PW91 gives ordered AlAs0.5P0.5 (space group P-4m2, No. 115) (4 + 4 superlattice) a volume of 22.1 Å³ per atom.
PET-OMat-S (machine-learned potential) predicts that Na3As-type Li3P has a volume of 14.6 Å³ per atom. Experiment gives it a volume of 14.63 Å³/atom (167 K, diffraction).
SCAN gives CSi5 (space group I-4m2, No. 119) a volume of 16.4 Å³ per atom.
PBEsol predicts that wurtzite BP (space group P63mc) (at 8 GPa) has a volume of 11.1 Å³ per atom. In the lab, BP (F-43m) at ambient pressure shows a volume of 11.68 Å³/atom (diffraction).
MACE-MPA-0 (machine-learned potential) predicts that K2NiF6 (space group Fm-3m) has a volume of 16.4 Å³ per atom.
rSCAN predicts that half-Heusler ScNiSb (+1% biaxial strain in the (111) plane) has a volume of 18.9 Å³ per atom.
PBEsol gives CaGaSiH (space group P3m1, No. 156) a volume of 16.4 Å³ per atom. As measured, CaGaSiH (P3m1) has a volume of 17.26 Å³/atom (diffraction).
PBEsol gives the thallium tantalum selenide Tl3TaSe4 (space group I-43m, No. 217) a volume of 29.8 Å³ per atom.
PBEsol gives zinc-blende ZnTe (+2% uniaxial strain along [111]) a volume of 28.2 Å³ per atom. In the lab, unstrained ZnTe (F-43m) shows a volume of 28.22 Å³/atom (diffraction).
PBE predicts that rock-salt PbTe (space group Fm-3m) has a volume of 35.3 Å³ per atom. Measurements on PbTe (Fm-3m) find a volume of 33.61 Å³/atom (298 K, diffraction).
PBEsol gives rock-salt SnSb a volume of 28.2 Å³ per atom. As measured, SnSb (Fm-3m) has a volume of 28.79 Å³/atom (diffraction).
PBEsol predicts that Ga2InN3 (space group P3m1) has a volume of 12.7 Å³ per atom.
r²SCAN gives nickeline (NiAs) (space group P6_3/mmc, No. 194) a volume of 14.1 Å³ per atom. Experiment gives it a volume of 14.07 Å³/atom (diffraction).
SCAN predicts that CaC2-I (space group I4/mmm, No. 139) has a volume of 15.9 Å³ per atom. In the lab, CaC2 (P-1) shows a volume of 16.32 Å³/atom (diffraction).
PBEsol predicts that TaRuCN (space group P3m1, No. 156) has a volume of 10.5 Å³ per atom.
PET-OMAD-S (machine-learned potential) predicts that rock-salt RbCl has a volume of 35.0 Å³ per atom. When RbCl (Fm-3m) is measured, the volume is 35.63 Å³/atom (diffraction).